formula	space group	case	functional	mean atomic volume [Å³/atom]	lab value
LiPd6Pb	Fm-3m	-	r2SCAN	15.8	-
Pr7HfNi8Bi8	F-43m	-	HSE06	23.7	-
BaDy2O4	Pnma	-	r2SCAN	15.6	-
Y4ThN5	I4/m	-	r2SCAN	15.2	-
Hg2CdO2(SeO4)	P-1	-	r²SCAN+rVV10	15.2	volume = 15.30 Å³/atom (diffraction)
Ti18Pt42F	C2/m	spin-unpolarized	r2SCAN	15.2	-
Ag2SiSe2S	Cmc21	-	r²SCAN+rVV10	22.9	-
Bi7TaSi8O28	P1	-	r2SCAN	13.8	-
langasite-type catangasite	-	-	r2SCAN	12.3	volume = 12.34 Å³/atom (293 K, diffraction)
Zn8InTi7F48	R-3	-	r²SCAN0	13.2	-
HgSnS3	P2_1/m	-	HSE06+D3	22.7	-
Mg3Hg12NiSe16	Fmm2	-	r²SCAN+rVV10	27.8	-